Simulation summary

HSE06+MBD-FI (on r2SCAN+rVV10's structures) predicts that scandium thiophosphate in P2_1/c (scheme: MBD-FI, parts: chains) has an interchain Eb (HSE06+MBD-FI) of 120 meV/Å. r2SCAN gives NiIr5 in Pmmn a V/N of 14 Å³/atom. r2SCAN predicts that ordered Mg0.6Zn0.4O in Cmc2_1 has a net magnetic moment μ of 0.0 Bohr magnetons per atom. Experiment gives Zr3N4 (I-43d) a volume of 10.94 Å³/atom (diffraction). the learned potential PET-MAD, at its own relaxed structure and not DFT's gives trizirconium tetranitride in I-4m2 a volume after relaxation with a machine learning potential of 12.13 Å³/atom, a MLIP formation energy (MLIP-relaxed structures) of -1.682 eV per atom and an energy relative to competing phases from a machine-learning potential at its own optimized geometries of 142 meV atom⁻¹. r2SCAN+rVV10 predicts that Mg5CrAs4 in Pmmn has a net magnetic moment μ of 0.0 Bohr magnetons per atom. HSE06 gives NaLaRe2O6 in Pmc2_1 a V/N of 12 Å³/atom. r2SCAN+DMFT at 600 K with a fixed double counting, paramagnetic gives TiCrGe in P-62m (double counting: fixed, bands: r2scan, kelvin: 600) a paramagnetic DMFT band gap of 0.0 eV, a largest long-lived local moment of the paramagnet along a single axis from dynamical mean-field theory of 0.93 μB and a maximum instantaneous local moment along a single axis (DMFT) of 2.14 μB. r2SCAN+U predicts that La2TiO5 in P21/c has a net magnetic moment μ of 0.0 Bohr magnetons per atom.